Bi2Te2S (R-3m), +0.8% biaxial strain in the (0001) plane
functional: PBE+D3(BJ)
remark: doubtful: the gap is so narrow that the bands may be crossed or inverted
theoretical lowest direct bandgap: 0.024 eV
observed: unstrained Bi2Te2S (R-3m): band gap = 0.22 eV (polycrystal, from the Seebeck coefficient against temperature)

MnGeO3 (R3c)
functional: r2SCAN
maximum local spin moment: 4.502 μ_B
observed: MnGeO3 (orthopyroxene (enstatite type), Pbca): ordered moment = 4.27 μB (for Mn, 4.2 K, first Mn sublattice, neutron diffraction)

Pd<sub>2</sub>PtCo<sub>3</sub>O<sub>6</sub> (C2/m, no. 12), under biaxial strain of +1.5% in the (010) plane
functional: PET-OMAD-S (machine-learned potential)
mean atomic volume: 10.2 Å³/atom

lithium hexafluoromanganate(IV) (P-31c, no. 163)
functional: PBE
cell length a: 4.999 Å
unit cell dimension c: 9.016 Å
density ρ: 3.111 g cm⁻³
average nearest-neighbor distance: 1.890 Å
distance from manganese to the closest atom in its first coordination shell: 1.835 Å
longest Mn bond length in the first coordination shell: 1.835 Å

NiAl2 (P-3m1)
functional: LDA
ρ<sub>0</sub> × λ (∥ c): 8.595 10⁻¹⁶ Ω m²

Hf<sub>2</sub>ZrVO<sub>8</sub> (Pmm2, no. 25)
functional: PBE
magnetization M: 0.08 μB per atom

MgHgCl<sub>4</sub> (P-4m2, no. 115), 1 GPa
functional: PBE+D3(BJ)
mean atomic volume: 24.0 Å³/atom

zinc oxide (P4<sub>2</sub>/mmc, no. 131)
functional: LDA
mean atomic volume: 11.5 Å³/atom
observed: ZnO (P63mc): volume = 11.90 Å³/atom (293 K, diffraction)

Ni3Sn2Bi2 (C2/m), +0.75% biaxial strain in the (001) plane
functional: PBEsol
cell length a: 12.51 Å
cell length b: 4.116 Å
unit cell dimension c: 5.415 Å
density ρ: 10.35 g cm⁻³
average nearest-neighbor distance: 2.637 Å
distance from tin to the closest atom in its first coordination shell: 2.636 Å

SrCoOSe (Cmcm, no. 63)
functional: SevenNet-l3i5 (machine-learned potential)
bulk modulus K: 44 GPa

HfVN<sub>2</sub> (Imm2, no. 44)
functional: PBE
N(E) within ~0.2 eV of E<sub>F</sub>: 0.486 states/eV per atom
⟨v<sub>F</sub>⟩: 1.985 10⁵ m/s
spin polarisation near the Fermi level: -22.69 %
maximum local spin moment: 0.456 μ_B

Au2P3 (C2/m), -1.6% uniaxial strain along [010]
functional: vdW-DF-cx
mean atomic volume: 18.9 Å³/atom
observed: unstrained Au2P3 (C2/m): volume = 18.77 Å³/atom (diffraction)

Be<sub>3</sub>CuO<sub>4</sub> (Amm2, no. 38)
functional: SevenNet-0 (machine-learned potential)
mean atomic volume: 8.4 Å³/atom

BST50 (Fm-3m, no. 225), +1% [110] uniaxial strain, lateral dimensions fixed
functional: PET-OMAD-S (machine-learned potential)
strain energy: 1.225 meV per atom
tension-positive uniaxial stress: 3.174 GPa

Ge<sub>2</sub>Si<sub>2</sub>C (R3m, no. 160), under biaxial strain of -1% in the (0001) plane
functional: MACE-MPA-0 (machine-learned potential)
mean atomic volume: 17.0 Å³/atom

Cd<sub>3</sub>Ga<sub>5</sub> (Pmm2, no. 25)
functional: PBE+D3(BJ)
N(E) within ~0.2 eV of E<sub>F</sub>: 0.352 states/eV per atom